Calculated properties

Task: estimate the PBE result for Fe₂Pt₂Ni (I4mm).
Answer: magnetic moment 1.36 μB per atom

Q: What does PBE give for orthorhombic ZnSiN₂ (remark: without LO-TO splitting)?
A: The maximum zone-center phonon frequency (no LO-TO splitting) is 907 1/cm.

Task: estimate the LDA result for TiNbRu₂ (Fm3̄m) (remark: without LO-TO splitting).
Answer: maximum zone-center phonon frequency (no LO-TO splitting) 217 1/cm

Q: What does r2SCAN give for Ni₇Al₂Pb₂ (P6̄m2) (remark: doubtful: it includes the strain energy of another functional's geometry)?
A: The ΔEf is -0.05 eV atom⁻¹.

Q: What does HSE06 give for In₂GaAlO₆ (P6̄m2) (under biaxial strain of +2% in the (0001) plane, other dimensions fixed)?
A: The computed bandgap is 2.89 eV.

Q: What does PW91 give for GeSi₂ (C2/m) (+3% isotropic strain within the (001) plane)?
A: The cell volume per atom is 22.7 Å3/atom.

Task: estimate the PBE result for CoSi (Fm3̄m).
Answer: ΔEf 0.09 eV atom⁻¹
Experiment gives CoSi (FeSi type, P213) a formation enthalpy of -24 kcal/mol.

Task: estimate the PET-OMat-S (machine-learned potential) result for Ga3Al2As4Sb (R3m).
Answer: VRH shear modulus G 36.45 GPa, polycrystalline Young's modulus (Hill) 90.70 GPa, C11 113.3 GPa, C12 35.16 GPa, C13 28.17 GPa and C33 122.2 GPa

Q: What does SevenNet-0 (machine-learned potential) give for BaSr₂Nb₃O₉ (P3̄m1)?
A: The frequency of the lowest Γ-point optical mode (negative values denote imaginary frequencies) is 57.14 1/cm.

Q: What does MACE-MPA-0 (machine-learned potential) give for L12 Pt₃Zn (Pm3̄m) (+1% uniaxial strain parallel to [001])?
A: The cell volume per atom is 15.2 Å3/atom.
In the lab, unstrained Pt3Zn (Pm-3m) shows a volume of 14.75 Å³/atom (diffraction).

Task: estimate the r2SCAN result for Ru2CoPtAl4 (Cmmm).
Answer: density of states N(E) averaged over approximately EF ± 0.2 eV 0.347 states/eV per atom, spin polarization near the Fermi level 2.05 % and largest local spin magnetic moment μ_spin 0.868 Bohr magnetons

Q: What does GLLB-SC give for Hf₃ZrO₈ (Amm2)?
A: The computed bandgap is 7.70 eV.

Q: What does B3PW91 give for cubic CsSnI₃ (-0.8% isotropic strain within the (111) plane)?
A: The computed smallest direct gap is 1.099 eV.

Task: estimate the PBEsol result for a two-dimensional (2D) nanosheet of WMo₂S₆.
Answer: a 5.441 Å, mean nearest-neighbour (NN) spacing 2.393 Å and thickness between the outermost atoms 3.122 Å

Q: What does r2SCAN give for PtIr7Ge7Si (Cm)?
A: The ΔEf is -0.41 eV atom⁻¹.

Q: What does HSE06@PBE give for BiSbTe₃ (Pnma)?
A: The computed smallest direct gap is 0.761 eV.

Task: estimate the GFN1-xTB (tight binding) result for a two-dimensional (2D) nanosheet of MoS₂ (remark: without LO-TO splitting).
Answer: maximum zone-center phonon frequency (no LO-TO splitting) 410 1/cm

Q: What does PBE give for cubic Laves phase LuAl₂ (Fd3̄m)?
A: The density of states N(E) averaged over approximately EF ± 0.2 eV is 0.584 states/eV per atom, the VRH shear modulus G is 62.12 GPa, the polycrystalline Young's modulus (Hill) is 149.5 GPa, the C11 is 180.2 GPa, the C12 is 35.76 GPa and the C44 is 56.17 GPa.

Task: estimate the LDA result for GaN (P6₃/mmc).
Answer: cell volume per atom 9.4 Å3/atom
As measured, GaN (P63mc) has a volume of 11.52 Å³/atom (diffraction).

Task: estimate the r2SCAN result for SnO₂ (P6₂22).
Answer: computed bandgap 2.59 eV
Measurements on SnO2 (tetragonal, P42/mnm) find a band gap of 3.54 eV (300 K).

Q: What does PBE give for CoCuSi₂ (Pmc2₁) (-1% isotropic strain within the (001) plane)?
A: The density of states N(E) averaged over approximately EF ± 0.2 eV is 0.294 states/eV per atom.

Task: estimate the GLLB-SC result for Li₂ZnSnSe₄ (I4̄).
Answer: electron effective mass m* 0.32 m_0

Task: estimate the PBEsol result for FeTeO₄ (Cmmm) (remark: not the ground state).
Answer: VRH shear modulus G 73.85 GPa, polycrystalline Young's modulus (Hill) 193.4 GPa, Γ-point frequency of the computational cell's topmost phonon branch 566.0 1/cm and largest local spin magnetic moment μ_spin 3.537 Bohr magnetons

Task: estimate the PBE result for Sn₂GeSe₃ (P3̄m1).
Answer: cell volume per atom 26.0 Å3/atom